Simulation summary

[rVV10] Ag2Te3 [R-3m, no. 166]: volume = 27 Å³/atom
[r2SCAN] Cu2BaSe2 [Pnma, no. 62], biaxial ε∥ = +2.4%, (001) plane: volume = 22 Å³/atom [observed: unstrained Cu2BaSe2 (Pnma): volume 21.75 Å³/atom (diffraction)]
[PBEsol] InPtMn2 [F-43m, no. 216]: volume = 15 Å³/atom
[PBEsol] GaAlCo2Ta8 [P422, no. 89]: volume = 16 Å³/atom
[OFR2] SnCdSTe [Cm, no. 8]: volume = 25 Å³/atom
[PBEsol] A15 Cr3Ge, +0.5% uniaxial deformation along [111]: volume = 12 Å³/atom
[rev-vdW-DF2] LaF2I [R-3m, no. 166], biaxial ε∥ = -1.5%, (0001) plane: volume = 22 Å³/atom
[r2SCAN+D3(BJ)] Te2O3F2 [P-1, no. 2], +2.4% uniaxial deformation along [100]: volume = 14 Å³/atom
[PBEsol] In2GaN3 [P3m1]: volume = 14 Å³/atom
[EAM (force field)] AgNiPd6 [P4/mmm, no. 123]: volume = 15 Å³/atom
[SevenNet-l3i5 (machine-learned potential)] Al4Rh3 [R-3m, no. 166]: volume = 15 Å³/atom
[PBEsol] AlGaIn5N7 [R3m, no. 160], -1% uniaxial deformation along [0001]: volume = 11 Å³/atom
[r2SCAN] Ge3Si2C [P3m1, no. 156], +1.5% uniaxial deformation along [0001]: volume = 18 Å³/atom
[r2SCAN] Ti4Pb2O9F2 [C2/m, no. 12], biaxial ε∥ = +1%, (010) plane: volume = 13 Å³/atom
[HSE06] Cu3KRb2P2 [R-3m, no. 166]: volume = 26 Å³/atom
[LDA] C6H12N2S4 [P-1]: volume = 10 Å³/atom
[r2SCAN+D3(BJ)] Si2HCl5 [P21/c, no. 14]: volume = 26 Å³/atom
[HISS] Hg3Cd5Se6Te2 [R3m, no. 160], +0.75% uniaxial deformation along [1-100]: volume = 30 Å³/atom
[PET-OMAD-S (machine-learned potential)] Zr3HfP4 [P-3m1, no. 164], P-3m1-type order, 20% pairs of dissimilar atoms: volume = 18 Å³/atom
[PET-OMAD-S (machine-learned potential)] HgNb4C2As [P-6m2, no. 187]: volume = 15 Å³/atom
[PBEsol] Fe5Si [P-3m1, no. 164], biaxial ε∥ = -1%, (0001) plane: volume = 11 Å³/atom
[PET-OMat-S (machine-learned potential)] Ir4CoY [Cmmm, no. 65], at p = 2.5 GPa: volume = 16 Å³/atom
[PBEsol] NiPtCo6 [C2/m, no. 12], -1.2% uniaxial deformation along [100]: volume = 11 Å³/atom
[SevenNet-l3i5 (machine-learned potential)] Al9NiRu2Ta4 [P4mm, no. 99], biaxial ε∥ = -4.5%, (001) plane: volume = 15 Å³/atom
[LDA] C6H7N3OS [P21/c], at 4 GPa: volume = 8 Å³/atom [observed: C6H7N3OS (P21/c) at ambient pressure: volume 9.96 Å³/atom (294 K, diffraction)]
[PBEsol] Mg2Al2ZnS6 [C2/m]: volume = 18 Å³/atom
[MACE-MPA-0 (machine-learned potential)] ZnMgO2 [Pm, no. 6]: volume = 12 Å³/atom
[r2SCAN] Cu4PdAg3Hf4 [Pmm2, no. 25]: volume = 16 Å³/atom
[PET-OMAD-S (machine-learned potential)] Au3Zr2Y [P4/mmm, no. 123]: volume = 20 Å³/atom
[r2SCAN+D4] C4H5N3O2 [P1, no. 1], at p = 4.5 GPa: volume = 8 Å³/atom [observed: C4H5N3O2 (P1) at ambient pressure: volume 9.69 Å³/atom (105 K, diffraction)]
[PBEsol] RhNiCo2W2 [C2, no. 5], biaxial ε∥ = -1.6%, (001) plane: volume = 12 Å³/atom
[PBEsol] SnAl2C [R-3m]: volume = 16 Å³/atom